Simulation summary

CrMoC2 (space group R-3m), +2% biaxial strain in the (0001) plane, other dimensions held by rSCAN → density of electronic states g(E) within roughly 0.2 eV on either side of the Fermi level 0.411 states/eV per atom, ⟨v_F⟩ 3.659 10⁵ m/s, electron spin polarization in an energy window around E_F 12.62 %, maximum atom-resolved spin moment 2.487 Bohr magnetons, strain energy E_s 15.70 meV atom⁻¹, average in-plane stress (σ_xx + σ_yy)/2 (tensile > 0) 12.70 GPa
Sn2NbTe6 (space group C2/m) by PET-OMat-S (machine-learned potential) → K_0 30 GPa
AlVO3 (space group R-3), -3% biaxial strain parallel to (0001) by DFT (PBEsol) → lattice strain perpendicular to the (0001) planes 2.434 %
ZrRuPtSi2 (space group I-4m2) by PET-OMat-S (machine-learned potential) → elastic tensor component C44 69.17 GPa, Poisson's ratio (Hill) 0.302, v_L (polycrystal) 5.679 km s⁻¹, polycrystalline shear wave velocity 3.027 km s⁻¹, Debye temperature Θ_D from the average sound velocity 400.9 K
NiZnSb2 (space group P-3m1) by DFT (PBEsol) → density of electronic states g(E) within roughly 0.2 eV on either side of the Fermi level 0.411 states/eV per atom, ⟨v_F⟩ 5.839 10⁵ m/s
Sn3Ag2Au (space group Fmm2), ε_[100] = -1%, uniaxial by DFT (PBEsol) → largest Au–ligand distance in the first coordination shell 2.919 angstrom, average Poisson strain 0.331 %
Mg2ScSe3F (space group P-6m2) by DFT (PBEsol) → computed minimum direct energy gap 1.500 eV
InBN2 (space group P-4m2) by HSE06@PBE → computed band-gap energy 1.80 eV
ordered In0.4Ga0.6P (space group R3m), (0001) plane strained biaxially by -2.25%, remaining dimensions unchanged by DFT (PBEsol) → avg. NN distance r_NN 2.361 angstrom, shortest bond length from In to its first coordination sphere 2.455 angstrom, largest In–ligand distance in the first coordination shell 2.514 angstrom
Mg2CdCaS4 (space group Cm) by DFT-LDA → cell volume per atom 24.4 A^3/atom
PtSn2TiSe8 (space group C2/m), constrained to the ZrSn2PtSe8 lattice by hybrid DFT (HSE06) → computed band-gap energy 0.68 eV
ZnTe (space group P63mc), ε_[11-20] = +0.75%, uniaxial by DFT (PBEsol) → hole eff. mass (directional harmonic avg.) 0.202 mₑ, strain energy E_s 0.247 meV atom⁻¹, uniaxial tensile stress (negative in compression) 0.499 GPa; vs expt.: unstrained ZnTe (zincblende, F-43m): hole mass = 0.65 m_e (300 K)
SbTaC2 (space group R3m) by DFT-LDA (remark: doubtful: the cell is unstable against strain in DFT) → elastic tensor component C11 222.2 GPa, elastic tensor component C12 83.77 GPa, elastic tensor component C13 6.41 GPa, elastic tensor component C33 37.94 GPa, elastic tensor component C44 -10.43 GPa
BiMnS2Cl (space group C2/m), +3% biaxial strain parallel to (001) by DFT (PBEsol) → computed band-gap energy 0.32 eV
Ta2Br (space group C2/m) by DFT (PBEsol) → cell volume per atom 18.6 A^3/atom
ZrLu3Te4 (space group Pm-3m) by DFT (PBEsol) → density of electronic states g(E) within roughly 0.2 eV on either side of the Fermi level 0.779 states/eV per atom
InB3Sb4 (space group R3m) by HSE03 → computed band-gap energy 0.00 eV
ordered Ta0.75Nb0.25C (space group Pmmm) by PET-OMat-S (machine-learned potential) → formation enthalpy -0.61 eV atom⁻¹
ordered NiGe0.5Si0.5 (space group P21) by DFT (PBE) → cell volume per atom 12.4 A^3/atom
SnTa3Te6 (space group P63/mcm) by DFT (PBEsol) → formation enthalpy -0.30 eV atom⁻¹
GaInPAs (space group P-4m2), -3.6% biaxial strain parallel to (110) by GFN1-xTB (tight binding) → cell volume per atom 23.7 A^3/atom
W2CoMnO8 (space group P2) by CHGNet 0.3.0 (machine-learned potential) → K_0 103 GPa
Ru3W2 (space group I4/mmm) by PET-MAD-S 1.6 (machine-learned potential) (remark: without LO-TO splitting) → maximum zone-center phonon frequency (no LO-TO splitting) 217 cm^-1
hexagonal BN, ε_[11-20] = +2.4%, uniaxial by HSE06@PBE → computed minimum direct energy gap 4.727 eV; vs expt.: BN (hexagonal (layered), P63/mmc): smallest direct gap = 6.42 eV (film, 300 K, photocurrent excitation spectroscopy)
TiNbN2 (space group P4/mmm), +2% uniaxial strain along [100] by rVV10 (remark: doubtful) → strain energy E_s 3.271 meV atom⁻¹
RbCl (space group Fm-3m), constrained to the KCl lattice by DFT (PBEsol) (remark: doubtful) → hole eff. mass (directional harmonic avg.) 1.323 mₑ
TiSSe, 2D slab, uniaxial strain ε_yy = +2.4%, y in-plane and ⊥ shortest lattice vector by SCAN → work function φ 5.51 eV
ordered Hf0.25Ti0.75Si2 (space group C222) by SevenNet-l3i5 (machine-learned potential) (remark: without LO-TO splitting) → maximum zone-center phonon frequency (no LO-TO splitting) 420 cm^-1
Zn4Mg3O7 (space group R3m), -1% biaxial strain parallel to (11-20) by rigid-ion Morse (force field) → strain energy E_s 1.478 meV atom⁻¹, average in-plane stress (σ_xx + σ_yy)/2 (tensile > 0) -1.988 GPa
cubic PbCsBr3 (space group Pm-3m) by DFT (PBEsol) → electron effective mass 0.19 mₑ
SnSrLi2S4 (space group I-42m), P = 3 GPa by DFT (PBE) → hole eff. mass (directional harmonic avg.) 0.730 mₑ
ZnLa (space group Pm-3m) by MACE-MPA-0 (machine-learned potential) → cell volume per atom 26.7 A^3/atom; vs expt.: volume = 26.37 Å³/atom (diffraction)